r2SCAN+D3(BJ) predicts that triclinic In2Se5S (P1, triclinic) (uniaxial strain ε = -1% along [001]) (remark: without LO-TO splitting) has a top zone-centre optical mode of 300 cm-1.

DFT (PBEsol) gives monoclinic SrCuLaSe3 (P2_1/m, monoclinic) (remark: without LO-TO splitting) a top zone-centre optical mode of 193 cm-1.

SevenNet-0+D3(BJ) (machine-learned potential) predicts that monoclinic RhAlCl6 (C2, monoclinic) (remark: without LO-TO splitting) has a top zone-centre optical mode of 316 cm-1.

r2SCAN meta-GGA gives orthorhombic V5Zn (Cmmm, orthorhombic) (fixed V5Au cell) (remark: without LO-TO splitting) a top zone-centre optical mode of 296 cm-1.

DFT (PBEsol) gives orthorhombic NbTaMo4 (Cmmm, orthorhombic) (sheared by +3% between the [100] and [001] axes) (remark: without LO-TO splitting) a top zone-centre optical mode of 270 cm-1.

r2SCAN meta-GGA gives monoclinic SrSnHgO2I2 (Cm, monoclinic) (remark: without LO-TO splitting) a top zone-centre optical mode of 502 cm-1.

r2SCAN+D3(BJ) gives monoclinic Sn3S5Se (Cm, monoclinic) (remark: without LO-TO splitting) a top zone-centre optical mode of 336 cm-1.

PET-OMat-S (machine-learned potential) gives tetragonal Sc2PtAg (P4/mmm, tetragonal) (remark: without LO-TO splitting) a top zone-centre optical mode of 248 cm-1.

MACE-MPA-0 (machine-learned potential) predicts that orthorhombic ScMoN3 (Ama2, orthorhombic) ((100)-plane biaxial strain: +4.5%, cell clamped out of plane) (remark: without LO-TO splitting) has a top zone-centre optical mode of 789 cm-1.

PET-OMat-S (machine-learned potential) predicts that cubic tricopper nitride (Cu3N) (Pm-3m, cubic) (under biaxial strain of +0.75% in the (001) plane) (remark: without LO-TO splitting) has a top zone-centre optical mode of 654 cm-1. Experimentally, Cu3N (cubic anti-ReO3, Pm-3m) has a highest zone-centre phonon of 629.1 cm⁻¹ (film, FTIR reflectivity and transmissivity).

rVV10 gives rhombohedral Ge2S3 (R-3, rhombohedral) (+2% strain along [0001], no Poisson relaxation) (remark: without LO-TO splitting) a top zone-centre optical mode of 273 cm-1.

DFT (PBEsol) gives BaMg2O3 (Immm) (remark: without LO-TO splitting) a top zone-centre optical mode of 518 cm-1.

DFT (PBEsol) gives orthorhombic dicobalt carbide (Co2C) (Pnnm, orthorhombic) (under biaxial strain of -1.5% in the (001) plane) (remark: without LO-TO splitting) a top zone-centre optical mode of 736 cm-1.

vdW-DF2 gives tetragonal Sc2S (P4/nmm, tetragonal) (under biaxial strain of +1.5% in the (100) plane) (remark: without LO-TO splitting) a top zone-centre optical mode of 309 cm-1.

r2SCAN meta-GGA gives tetragonal PdIn2 (I4/mcm, tetragonal) (remark: without LO-TO splitting) a top zone-centre optical mode of 197 cm-1.

DFT (PBEsol) predicts that cubic MgAl (Pm-3m, cubic) (remark: without LO-TO splitting) has a top zone-centre optical mode of 268 cm-1.

HSE06 hybrid DFT gives orthorhombic MgHgS2 (Pmn2_1, orthorhombic) (fixed MgHgSe2 cell) (remark: without LO-TO splitting) a top zone-centre optical mode of 329 cm-1.

r2SCAN meta-GGA gives CuAu-type copper indium disulfide (under biaxial strain of +1% in the (001) plane) (remark: without LO-TO splitting) a top zone-centre optical mode of 302 cm-1. In experiments on unstrained CuInS2 (I-42d), the highest zone-centre phonon is 328 cm⁻¹ (infrared spectroscopy).

DFT (PBEsol) gives rhombohedral Zr2PdN (R-3m, rhombohedral) (remark: without LO-TO splitting) a top zone-centre optical mode of 522 cm-1.

DFT (PBEsol) predicts that trigonal Sc2InAlN4 (P3m1, trigonal) (pressurized to 4 GPa) (remark: doubtful: the cell's symmetry or starting geometry may have kept it from a lower structure; without LO-TO splitting) has a top zone-centre optical mode of 728 cm-1.

PET-OMAD-S (machine-learned potential) gives tetragonal ZrIn2Ga (P4/mmm, tetragonal) (remark: without LO-TO splitting) a top zone-centre optical mode of 197 cm-1.

PET-OMAD-S (machine-learned potential) gives tetragonal YHfGe (P4/nmm, tetragonal) (remark: without LO-TO splitting) a top zone-centre optical mode of 186 cm-1.

DFT (PBEsol) gives Sr2GaNbO6 (I4/m) (remark: without LO-TO splitting) a top zone-centre optical mode of 817 cm-1.

r2SCAN meta-GGA predicts that rhombohedral Ti2GaO (R3m, rhombohedral) (remark: without LO-TO splitting) has a top zone-centre optical mode of 509 cm-1.